DFT results

Calculations on hexagonal ISbZn2 [P-6m2, no. 187] (at 0.5 GPa) with revPBE yield a density of states at the Fermi level of 0.296 states/eV per atom and a mean Fermi velocity ⟨vF⟩ of 6.125 10⁵ m/s.
Calculations on tetragonal C2Mn7V [P4/mmm, no. 123] with DFT (PBEsol) (remark: doubtful) yield a density of states at the Fermi level of 0.851 states/eV per atom, a spin polarization near the Fermi level of -30.25 % and a largest local magnetic moment (spin contribution) of 2.705 Bohr magnetons.
With DFT (PBEsol), we obtain for In3Sn [C2/m] (remark: doubtful) a density of states at the Fermi level of 0.434 states/eV per atom.
With revTPSS, we obtain for tetragonal NbO6Pb2Zr [P4/mmm, no. 123] (at 9 GPa) a density of states at the Fermi level of 0.377 states/eV per atom.
Calculations on hexagonal Cu2GaInNi2 [P-6m2, no. 187] with DFT (LDA) yield a density of states at the Fermi level of 0.496 states/eV per atom.
Calculations on orthorhombic NbSi4W [F222, no. 22] with DFT (PBE) yield a density of states at the Fermi level of 0.487 states/eV per atom.
Calculations on tetragonal CoMgTe2 [P-4m2, no. 115] with DFT (PBEsol) (remark: not the ground state) yield a density of states at the Fermi level of 0.968 states/eV per atom and a mean Fermi velocity ⟨vF⟩ of 3.088 10⁵ m/s.
With DFT (r2SCAN), we obtain for MoWSb2 [P-3m1] (on the lattice of CrWSb2) a density of states at the Fermi level of 1.157 states/eV per atom, a mean Fermi velocity ⟨vF⟩ of 3.065 10⁵ m/s and a largest local magnetic moment (spin contribution) of 0.001 Bohr magnetons.
Experimentally, unstrained Ni0.5Pt0.5 (alloy, Fm-3m) has an ordered moment of 0.28 μB (for Ni, magnetic diffuse neutron scattering). Calculations on hexagonal NiPt [P-6m2, no. 187] (on the lattice of NiAg) with DFT (r2SCAN) yield a density of states at the Fermi level of 1.389 states/eV per atom, a spin polarization near the Fermi level of -74.63 % and a largest local magnetic moment (spin contribution) of 0.899 Bohr magnetons.
Calculations on cubic CoSi [Fm-3m, no. 225] with DFT (r2SCAN) yield a density of states at the Fermi level of 0.617 states/eV per atom and a mean Fermi velocity ⟨vF⟩ of 5.229 10⁵ m/s.
With DFT (PBEsol), we obtain for orthorhombic OS3Ti2 [Amm2, no. 38] a density of states at the Fermi level of 0.071 states/eV per atom.
With PBE+D3, we obtain for monoclinic PbSn9 [C2, no. 5] a density of states at the Fermi level of 0.455 states/eV per atom.
With MS2, we obtain for monoclinic CoGeNiSi [P21, no. 4] (-0.5% biaxial strain in the (100) plane) a density of states at the Fermi level of 0.460 states/eV per atom.
Calculations on HfNbNi2 [P4/mmm] (at 3 GPa) with DFT (PBE) yield a density of states at the Fermi level of 1.035 states/eV per atom.
Calculations on gamma′-Fe3NNi (at 4.5 GPa) with SCAN yield a density of states at the Fermi level of 0.679 states/eV per atom, a spin polarization near the Fermi level of -71.83 % and a largest local magnetic moment (spin contribution) of 2.602 Bohr magnetons.
Experimentally, Ru (P63/mmc) has a Young's modulus of 411.88 GPa. Experimentally, Ru (hcp, P63/mmc) has a shear modulus of 173 GPa. Calculations on face-centered cubic Ru with DFT (r2SCAN) yield a density of states at the Fermi level of 1.036 states/eV per atom, a mean Fermi velocity ⟨vF⟩ of 7.078 10⁵ m/s, a G_VRH of 202.8 GPa, a Hill-averaged Young's modulus of 505.9 GPa, an elastic stiffness c11 of 511.1 GPa and an elastic stiffness c12 of 244.3 GPa.
Calculations on tetragonal CaIn4La3 [I4mm, no. 107] with WC yield a density of states at the Fermi level of 0.952 states/eV per atom.
Calculations on cubic TaZn2 [Fd-3m, no. 227] with r2SCAN+SOC yield a density of states at the Fermi level of 0.385 states/eV per atom, a G_VRH of 107.2 GPa, a Hill-averaged Young's modulus of 265.4 GPa, an elastic stiffness c11 of 316.5 GPa, an elastic stiffness c12 of 95.19 GPa and an elastic stiffness c44 of 104.9 GPa.
With DFT (PBE), we obtain for trigonal ordered Si0.5Sn0.5 [P3m1, no. 156] a density of states at the Fermi level of 0.183 states/eV per atom.
With PBE+D3(BJ), we obtain for CuZnAlBi2 [Pmmm] a density of states at the Fermi level of 0.486 states/eV per atom.
With DFT (r2SCAN), we obtain for NiAs-type CuSn a density of states at the Fermi level of 0.311 states/eV per atom and a mean Fermi velocity ⟨vF⟩ of 12.10 10⁵ m/s.
With DFT (PBEsol), we obtain for cubic AlCZn [F-43m, no. 216] a density of states at the Fermi level of 0.543 states/eV per atom and a mean Fermi velocity ⟨vF⟩ of 7.011 10⁵ m/s.
With r2SCAN+rVV10, we obtain for cubic Ni3Pt [Pm-3m, no. 221] (on the lattice of MnNi3) a density of states at the Fermi level of 1.258 states/eV per atom, a spin polarization near the Fermi level of -78.23 % and a largest local magnetic moment (spin contribution) of 0.773 Bohr magnetons.
With DFT (LDA), we obtain for trigonal Ca2NbSe6Ti [P-3m1, no. 164] a density of states at the Fermi level of 0.219 states/eV per atom.